Simulation summary

r2SCAN+rVV10 gives PdPS [P2/c, monoclinic] a net spin moment of 0.00 μB/atom.

r²SCAN gives Li9Hg [R-3m, rhombohedral] a crystal density of 2.28 g cm⁻³, an energy relative to competing phases of 8 meV/atom, a cohesive energy of 1.58 eV atom⁻¹ and a N(EF) of 0.42 per eV per atom.

r2SCAN+rVV10 gives AgAu3O6 [Pc] a net spin moment of 0.00 μB/atom.

r2SCAN+rVV10 predicts that Tl2ZnGeSe4 [I-42m] has a mean atomic volume of 25.8 Å3/atom.

HSE06 gives Hg3PCl3 [P-3m1] a calculated band gap of 2.60 eV.

r2SCAN with independent particles and HSE06's gap, at 589 nm gives ordered Cs0.5Rb0.5Br3 [I422, tetragonal] a birefringence at 589 nm (if below the direct band gap) of 1.079 and a n at 589 nm (for ħω < direct Eg) of 2.37.

r²SCAN gives pyrite-type GeO2 an electronic dielectric constant of 4.87, a minimum optical vibrational frequency of 193 cm⁻¹, a highest optical phonon frequency for q → 0 including the nonanalytic term of 764 cm⁻¹ and a width of the negative-permittivity region between 770 and 1250 cm⁻¹ of 0 cm⁻¹. When GeO2 (P42/mnm) is measured, the electronic permittivity is 4.4 (along c).

r2SCAN, from the Fermi surface gives Ca3Hg2 [P4/mbm, tetragonal] an average Drude plasma frequency of 4.02 eV.

r²SCAN predicts that LiScO2 [I41/amd, tetragonal] has a crystal density of 3.44 g cm⁻³, an energy relative to competing phases of -68 meV/atom and a cohesive energy of 6.06 eV atom⁻¹.

HSE06 predicts that PON [Pna21, orthorhombic] has a calculated band gap of 6.65 eV.

r2SCAN+rVV10 predicts that Sr4C13P2 [P-3, trigonal] has a photon-energy span of the optically clear window above the lowest-lying plasmon mode of 0.00 eV, a hyperbolic bandwidth of 1.26 eV, a C* value in CIELAB colour space of 18, a perceptual lightness L* of 42, a CIELAB a* of 5 and a b* of -17.

r²SCAN gives AgZn3 [P63/mmc, hexagonal] a crystal density of 8.50 g cm⁻³, an energy relative to competing phases of 14 meV/atom and a N(EF) of 0.21 per eV per atom.

r²SCAN predicts that Hg2MoTe2O8 [P-1, triclinic] has a crystal density of 5.96 g cm⁻³, an energy relative to competing phases of 33 meV/atom and a cohesive energy of 3.80 eV atom⁻¹.

PBE gives Li3Mo2Al5 [P4/mmm, tetragonal] a net spin moment of 0.00 μB/atom.

r2SCAN+rVV10 predicts that BeIBr [Pmm2, orthorhombic] has a mean atomic volume of 27.8 Å3/atom.

r²SCAN gives Sr3Cu2O6 [I4/mmm] a crystal density of 5.50 g cm⁻³, an energy relative to competing phases of 62 meV/atom, a cohesive energy of 4.73 eV atom⁻¹ and a N(EF) of 0.17 per eV per atom.

r2SCAN+rVV10 predicts that CsInBi [P4/nmm, tetragonal] has a crystal density of 6.04 g cm⁻³, a cohesive energy of 2.42 eV atom⁻¹ and a N(EF) of 0.34 per eV per atom.

r²SCAN predicts that Na2CaB2O5 [C2, monoclinic] has a net spin moment of 0.00 μB/atom.

HSE06 predicts that 2H-MoSe2 has a calculated band gap of 1.39 eV. When it is measured, the band gap is 1.09 eV.

r²SCAN predicts that half-Heusler TiIrSb [F-43m, cubic] has a crystal density of 10.40 g cm⁻³, an energy relative to competing phases of -234 meV/atom and a cohesive energy of 5.72 eV atom⁻¹.

r²SCAN gives Li3FeMoO5 [P-1, triclinic] a crystal density of 4.66 g cm⁻³, an energy relative to competing phases of 31 meV/atom and a cohesive energy of 4.99 eV atom⁻¹.

HSE06 gives Si2ON2 [C2/c] a calculated band gap of 6.62 eV.

r2SCAN+rVV10 gives BaBr2F [C2/m, monoclinic] an E_f of -2.58 eV atom⁻¹.

r²SCAN predicts that Ba3W6P7 [Amm2] has a net spin moment of 0.00 μB/atom.